Computed values

When cubic CeO2 is calculated with HSE06+D3, the bulk modulus is 219 GPa. Experiment gives it a bulk modulus of 230 GPa (cerianite, powder, isothermal, K' assumed 4, diamond anvil cell XRD).
We ran revPBE+D3 on hexagonal intermetallic VCo3 (P6_3/mmc, hexagonal) and found that its volume is 10.4 Å³ per atom. As measured, VCo3 (P6/mmm) has a volume of 11.21 Å³/atom (diffraction).